Computed values

A neutral Li$_{\mathrm{i}}$ center in CaB$_2$NbO$_6$ (R$\bar{3}$) (40-atom cell, chemical potentials of the pure elements) was studied in r²SCAN+rVV10 (remark: doubtful: it includes the strain energy of another functional's geometry), where its defect formation energy equals 0.58 eV.
A Cd$_{\mathrm{In}}$ center in In$_2$Zn (Fm$\bar{3}$m) (1 out of 16) was studied in DFT (PBEsol), where its substitutional energy equals 0.00 eV.
Within DFT (PBEsol), Cu8LiZn5 (C2/m) is found to have a formation energy from the elements of -0.09 eV/atom.
Within DFT (r2SCAN), Sn$_5$Ge$_2$Si$_5$ (Pm) is found to have a lattice constant a of 7.309 Å, a lattice constant b of 4.195 Å and a c-axis lattice parameter of 10.36 Å.
Ga$_2$In$_5$P$_5$As$_2$ (Cm) was studied in DFT (r2SCAN), where its lattice constant a equals 7.147 Å, its lattice constant b equals 4.126 Å and its c-axis lattice parameter equals 23.76 Å.
A Nb$_{\mathrm{Ti}}$ center (next to 3 C and 1 N) in Ti$_8$C$_3$N$_2$ (C2/m) (1 out of 16) was studied in PET-OMat-S (machine-learned potential), where its substitutional energy equals 0.46 eV.
PtPdV6Si2Ge2 (Pm) was studied in DFT (PBEsol), where its volume equals 13.5 A^3/atom.
Within Stillinger-Weber (force field), Cd5STeSe3 (Pm) is found to have a volume of 28.3 A^3/atom.
Within DFT (PBEsol), a neutral V$_{\mathrm{W}}$ center in WMoO$_6$ (P4mm) (32-atom cell, chemical potentials of the pure elements) (remark: doubtful: the cell's symmetry or starting geometry may have kept it from a lower structure) is found to have a defect formation energy of 16.32 eV.
The (010) surface of AgBi2S3F (P21/m) (3.9 Å film) was studied in DFT (PBEsol), where its ionization potential (IP) equals 5.48 eV.
A neutral Li interstitial in TaW2MoSe8 (P-6m2) (36-atom cell, from the pure elements) was studied in hybrid DFT (HSE06) (remark: doubtful: it includes the strain energy of another functional's geometry), where its defect formation energy equals -0.39 eV.
Within DFT (PBEsol), ZrHfO$_4$ (Pmn2$_1$) is found to have a 50th-percentile optical transition energy of 8.240 eV and a ΔE$_{mix}$ vs. Pnma HfO$_2$ and Pnma ZrO$_2$ of 0.869 meV atom⁻¹.
Within SCAN0, a N$_{\mathrm{O}}$ center (site 1 of 2) in BiSrO$_3$ (R3) (N doping level: 4.17%) is found to have a calculated energy gap between occupied and unoccupied states of 2.409 eV, a total magnetic moment per cell of 1 Bohr magnetons and a maximum local spin moment of 0.392 Bohr magnetons.
An As$_{\mathrm{P}}$ center (site 4 of 4) in GaIn$_2$P$_3$ (Pmm2) (1 out of 12) was studied in vdW-DF-C09, where its calculated widest gap in the density of states around E$_F$ equals 0.678 eV and its calculated energy gap between occupied and unoccupied states equals 0.678 eV.
Within BEEF-vdW, beta-Cu$_4$Ti is found to have a calculated band gap E$_g$ of 0.00 eV.
Within optPBE-vdW, the (001) surface of CeSb (Fm-3m) (12.5 Å film) is found to have a density of states within about 0.2 eV of the Fermi energy of 3.008 states/eV per atom, a spin polarisation near the Fermi level of 89.51 % and a maximum local spin moment of 0.840 Bohr magnetons.
Within DFT (PBEsol), the Zn$_2$CdSe$_3$(10$\bar{1}$0) surface (P31m) (12.2 Å thick film) is found to have a surface energy σ of 0.32 J/m2.
Within DFT (r2SCAN), LuY$_2$Fr$_3$S$_6$ (C2/m) (remark: doubtful) is found to have a CBM effective mass of 0.46 m0.
Si substituting for C (next to 3 Ta and 3 V) in TaNbVC2 (R3m) (1 in 14) was studied in PET-OMat-S (machine-learned potential), where its substitutional energy equals 2.60 eV.
Within DFT (PBEsol), Ge$_9$C (Cm) is found to have a density of states within about 0.4 eV of the Fermi energy of 0.082 states/eV per atom.
Experiment gives CrB2 (P6/mmm) an ordered moment of 0.5 μB (for Cr, in a cycloidal order, by neutron scattering, on a very thin sample). Within hybrid DFT (HSE06), AlB2-type CrB$_2$ is found to have a density of states within about 0.4 eV of the Fermi energy of 0.175 states/eV per atom, a spin polarisation near the Fermi level of 14.38 % and a maximum local spin moment of 2.470 Bohr magnetons.
Within hybrid DFT (HSE06), the GaScMg(110) surface (F$\bar{4}$3m) (6.8 Å thick film) is found to have a calculated band gap E$_g$ of 0.18 eV.
Within DFT (r2SCAN), ScZr3N4 (Pm-3m) is found to have a lattice constant a of 4.567 Å, a crystal density of 6.530 g/cc, a mean nearest-neighbour (NN) spacing of 2.284 Å and a mean nearest-neighbour (NN) distance of zirconium for a coordination number of 6 of 2.284 Å.
Within hybrid DFT (HSE06), ZnPd$_2$Pt$_9$ (P4/mmm) is found to have a density of states within about 0.4 eV of the Fermi energy of 0.881 states/eV per atom.
A two-dimensional (2D) nanosheet of Bi$_2$BaO$_4$ (R$\bar{3}$m) (1L) was studied in r²SCAN+D3(BJ), where its calculated E$_g$ (direct) equals 3.534 eV.
Within BEEF-vdW, a neutral V$_{\mathrm{Ag}}$ center (site 1 of 2) in BiAg$_3$Se$_4$ (Pmn2$_1$) (32-atom cell, chemical potentials of the pure elements) (remark: doubtful: it includes the strain energy of another functional's geometry) is found to have a defect formation energy of 0.13 eV.
the NiLaSiN(100) surface (P4/nmm) (7.6 Å thick film) was studied in hybrid DFT (HSE06), where its calculated band gap E$_g$ equals 0.00 eV.
Within DFT (r2SCAN), TaPd6Cu5 (Cmmm) is found to have a density of states within about 0.4 eV of the Fermi energy of 0.334 states/eV per atom.
An In$_{\mathrm{Y}}$ center (next to 2 B and 4 Se) in Y$_5$BSe$_4$ (I4/m) (1 out of 15) was studied in DFT (r2SCAN), where its density of states within about 0.4 eV of the Fermi energy equals 0.376 states/eV per atom.
Within r²SCAN+SOC, Zn substituting for Ga in In3GaBi4 (P-43m) (1 in 4) is found to have a density of states within about 0.4 eV of the Fermi energy of 0.383 states/eV per atom.
The (10-10) surface of CsVMo2O8 (P-3m1) (14.7 Å film) was studied in DFT (r2SCAN), where its surface energy σ equals 0.97 J/m2.
A neutral Cu$_{\mathrm{Al}}$ center in Heusler AlCu$_2$Hf (32-atom cell, chemical potentials of the pure elements) was studied in DFT (PBEsol), where its defect formation energy equals 0.71 eV.